First-principles data

compound; space group; system; theory; remark; result; experiment
Li3AgF4; Pm-3m; -; DFT (PBEsol); -; K0 68 GPa; -
(110) MnFe2Ge surface; F-43m; film 6.0 angstroms in thickness; DFT (r2SCAN); -; "D(E) averaged from about 0.2 eV below to about 0.2 eV above EF 0.564 states/eV per atom; electron spin polarization in an energy window around EF -41.68 %; max. atomic spin moment ms 3.945 Bohr magnetons"; -
Cs2InCl5; I4mm; -; GW (G0W0 from PBEsol); -; "calculated largest gap near EF 6.070 eV; calculated E_gap (HOMO-LUMO) 6.070 eV"; -
CaPb2; Pnma; -; PET-MAD-S 1.6 (machine-learned potential); -; "polycrystalline shear modulus in the Voigt-Reuss-Hill approximation 8.93 GPa; E_Hill 24.68 GPa; highest Gamma-point phonon wavenumber of the calculated cell 167.2 cm-1; polycrystalline Poisson's ratio ν (Hill average) 0.381; isotropic aggregate VP 2.388 km/s; aggregate shear-wave velocity VS 1.047 km/s"; -
(100) LaPt2Zn2 surface; I4/mmm; film 6.0 angstroms in thickness; DFT (r2SCAN); doubtful; E_vac − EF 3.76 eV; -
RbK2SnSb3; Cm; -; SevenNet-l3i5 (machine-learned potential); -; "polycrystalline shear modulus in the Voigt-Reuss-Hill approximation 5.07 GPa; E_Hill 13.38 GPa; polycrystalline Poisson's ratio ν (Hill average) 0.320; isotropic aggregate VP 2.257 km/s; aggregate shear-wave velocity VS 1.161 km/s; Debye temperature derived from elastic moduli 112.4 K"; -
Ag5Sn; -; slab cut parallel to the (010) plane, parent-cubic {110} orientation, with a thickness of about 9 Å; hybrid DFT (HSE06); doubtful; E_vac − EF 3.79 eV; -
Ca4Sn2N; -; slab cut parallel to the (001) plane, thickness ≈ 7 Å, indices referred to the ordered cell, Mg substituted for the outermost Ca; DFT (PBEsol); -; D(E) averaged from about 0.2 eV below to about 0.2 eV above EF 0.328 states/eV per atom; -
barium stannate (BaSnO3); R-3; neutral vacancy on the Ba sublattice (V_{Ba}), 40-atom supercell; hybrid DFT (HSE06); -; "calculated largest gap near EF 3.236 eV; calculated E_gap (HOMO-LUMO) 0.127 eV; net μ_spin per cell 2 Bohr magnetons; max. atomic spin moment ms 0.390 Bohr magnetons"; undoped BaSnO3 (cubic perovskite, Pm-3m): band gap = 2.95 eV (single crystal, optical transmission)
ordered Hg0.5Zn0.5O; R-3m; -; r²SCAN+D4; -; V/N 13.3 A^3/atom; -
Ta6RhPt5; Immm; -; hybrid DFT (HSE06); -; D(E) averaged from about 0.4 eV below to about 0.4 eV above EF 0.435 states/eV per atom; -
WSi; -; slab cut parallel to the (101) plane, thickness: approx. 11 Å; hybrid DFT (HSE06); -; E_vac − EF 4.80 eV; -
nickel(II) telluride (NiTe); R3m; two-dimensional crystal, N = 3 layers; r²SCAN+rVV10+SOC; -; E_vac − EF 4.75 eV; -
SrCuAs; P63/mmc; (11-20) surface, 6.3 Å film; DFT (PBEsol); -; γ_surf 1.04 J/m²; -
(110) Au5Zn2Ga2 surface; C2/m; film 7.8 angstroms in thickness; HSEsol; doubtful: it includes the strain energy of another functional's geometry; γ_surf 0.70 J/m²; -
YAgCu; I4mm; Sc atom occupying an Y lattice site (Sc_{Y}), 1 in every 9 substituted; DFT (r2SCAN); -; D(E) averaged from about 0.4 eV below to about 0.4 eV above EF 0.380 states/eV per atom; -
Ti2NbRu3; -; slab cut parallel to the (110) plane, roughly 9 Å in thickness, a {110} face of the cubic parent, outermost ruthenium substituted with aluminum; HISS; -; E_vac − EF 4.56 eV; -
FrNa2Bi; Pmmn; -; DFT (PBEsol); -; frequency of the lowest Γ-point optical mode (negative values denote imaginary frequencies) 28.67 cm-1; -
CaAu2In2; P-1; -; r²SCAN+SOC; -; D(E) averaged from about 0.4 eV below to about 0.4 eV above EF 0.291 states/eV per atom; -
monoclinic HfO2; P21/c; Y substituting for Hf, 25% Y; DFT (PBEsol); -; "net μ_spin per cell 0.999 Bohr magnetons; max. atomic spin moment ms 0.219 Bohr magnetons"; -
(10-11) Pd3Te4 surface; R-3m; film 3.5 angstroms in thickness; DFT (PBEsol); -; D(E) averaged from about 0.2 eV below to about 0.2 eV above EF 0.333 states/eV per atom; -
SbS2; C2/m; Te atom occupying a Sb lattice site (Te_{Sb}) (site 2 of 2), 1 in every 12 substituted; HSE06+D3(BJ); -; ΔE_sub 2.03 eV; -
RhCu3; I4/mmm; -; DFT (PBEsol); -; "D(E) averaged from about 0.2 eV below to about 0.2 eV above EF 0.696 states/eV per atom; average Fermi velocity 2.253 10⁵ m/s"; -
GaAl3B2P6; C2; C substituting for P (next to 2 Al and 2 B), 1 in 18; hybrid DFT (HSE06); doubtful: the run may have ended in a false, metastable or unconverged electronic or spin state; "calculated largest gap near EF 1.181 eV; calculated E_gap (HOMO-LUMO) 0.000 eV"; -
Mg2ScNi9; R-3m; Cd atom occupying a Mg lattice site (Cd_{Mg}), 1 in every 6 substituted; DFT (LDA); -; "D(E) averaged from about 0.4 eV below to about 0.4 eV above EF 1.103 states/eV per atom; electron spin polarization in an energy window around EF -8.30 %; net μ_spin per cell 2.853 Bohr magnetons; max. atomic spin moment ms 0.126 Bohr magnetons"; -
(110) SrMgLaIn surface; F-43m; film 11.2 angstroms in thickness; HSE03; -; D(E) averaged from about 0.2 eV below to about 0.2 eV above EF 0.753 states/eV per atom; -
Cu2P; Fm-3m; -; DFT (r2SCAN); -; "D(E) averaged from about 0.2 eV below to about 0.2 eV above EF 0.384 states/eV per atom; average Fermi velocity 7.916 10⁵ m/s"; -
Ge2Si5C; Amm2; neutral O interstitial, 32-atom cell, from the pure elements; DFT (PBEsol); -; formation energy E_f -3.16 eV; -
TiRu3Al2; Cmmm; -; PET-MAD-S 1.6 (machine-learned potential); -; K0 193 GPa; -
Sc2Co7NiAl2; Cmm2; close pair; DFT (r2SCAN); -; "D(E) averaged from about 0.4 eV below to about 0.4 eV above EF 0.857 states/eV per atom; electron spin polarization in an energy window around EF -43.02 %; net μ_spin per cell 20.78 Bohr magnetons; max. atomic spin moment ms 1.742 Bohr magnetons; energy change ΔE on forming the pair from isolated defects 0.057 eV"; -
(10-10) Sc2ZrO surface; P63/mmc; film 5.4 angstroms in thickness; DFT (r2SCAN); doubtful: the average over energy may be far from the value at the Fermi level itself, and can even change the other way; D(E) averaged from about 0.2 eV below to about 0.2 eV above EF 1.010 states/eV per atom; -
Ca2Cu3ZnGe4; P-4m2; neutral Ca antisite on the Cu site (Ca_{Cu}) (4-fold site), 30-atom supercell; DFT (PBEsol); -; D(E) averaged from about 0.4 eV below to about 0.4 eV above EF 0.323 states/eV per atom; -